First-principles data

Co11 Fe7 (Cmmm) | r2SCAN | volume: 11.3 Å³ per atom
Al2 Li1 Rh1 (111) surface (Cmme) | r2SCAN | surface energy: 1.22 J/m²
Cl1 Ho1 O1 (P4/nmm) | r2SCAN+rVV10 (remark: 4f levels left out) | theoretical band gap: 5.57 eV
NaAg3HfTe4 (P-43m), interstitial H | r2SCAN, against HSE06's band edges | defect's donor level, below the conduction-band bottom: 1.64 eV | defect's acceptor level, above the valence-band top: 0.99 eV | defect's deepest level, from the nearer band edge: 0.99 eV | formation energy of interstitial H⁺ at the valence-band top: 1.26 eV
Au1 Be1 Cu2 Zn1 (I4mm) | r2SCAN | formation energy: -0.09 eV per atom
Cd1 O5 Ti2 (Cmcm) | r2SCAN | mean surface energy of the equilibrium shape: 0.83 J/m² | share of the equilibrium shape on its main form of face: 30 % | flatness of the equilibrium shape: 1.18 | elongation of the equilibrium shape: 1.04 | sphericity of the equilibrium shape: 0.92 | formation energy of a 5 nm particle: -2.705 eV per atom
scheelite-type CaMoO4 (I41/a) | G0W0 with spin-orbit coupling | theoretical band gap: 5.67 eV [experiment: band gap = 3.87 eV (powder, optical band gap)]
Al3 Sc2 W1 (101) surface (Cmcm) | r2SCAN | work function: 3.78 eV
C4 Hf3 Nb1 (P6_3/mmc) | r2SCAN | bulk modulus: 261 GPa
Cd1 La1 Nb1 O6 Sr1 (010) surface (P2_1) | r2SCAN | surface energy: 1.16 J/m²
Be2 Ge1 Te4 (I-4) | HSE06 | theoretical band gap: 0.46 eV
Cr2Ti2V2O9 (P-3c1) | HSE06 | formation energy: -2.73 eV per atom
zircon-type TaBO4 | G0W0 with the Bethe-Salpeter equation (from r2SCAN) | theoretical optical gap by G0W0 and the Bethe-Salpeter equation: 4.99 eV | theoretical binding energy of the exciton that the optical gap counts: 0.64 eV
Cu3 In1 (P6_3/mmc) | r2SCAN | bulk modulus: 124 GPa
N2 Pd1 Re1 (P-6m2) | r2SCAN | bulk modulus: 291 GPa
Be1 Fe10 Zn1 (P4/mmm) | r2SCAN | net magnetic moment: 2.16 μB per atom
Ag1 O3 Sb1 (11-26) surface (R-3c) | r2SCAN (remark: may be polar) | surface energy: 1.15 J/m²
Al1 As1 S1 Zn1 (R3m) | r2SCAN | electronic permittivity by r2SCAN: 6.75
Ag2 Ga2 S1 Te3 (C2) | r2SCAN+rVV10 | volume: 27.6 Å³ per atom
Pt7IrO15F (P32), (10-11) surface | r2SCAN | surface energy: 1.44 J/m²
Cs1 Cu1 S7 Te1 (P2_1) | r2SCAN+rVV10, quasi-harmonic to first order | mean linear thermal expansion at 300 K by r2SCAN: 39.3 10⁻⁶/K | mean Grüneisen parameter at 300 K by r2SCAN: 0.95 | thermal pressure coefficient at 300 K by r2SCAN: 1.26 MPa/K
Ba1 Ga1 Sc1 (11-20) surface (P-62m) | PBEsol | surface energy: 0.68 J/m²
Al3 Ni1 O10 Si2 (001) surface (Pca2_1) | the study of adsorption in HSE06+D4 (starting from r2SCAN's structures) (remark: on one of two sides that nearly tie) | adsorption energy of H by HSE06+D4: -2.06 eV
B2 Ca3 N4 (312) surface (I2_13) | r2SCAN (remark: may be polar) | surface energy: 1.11 J/m²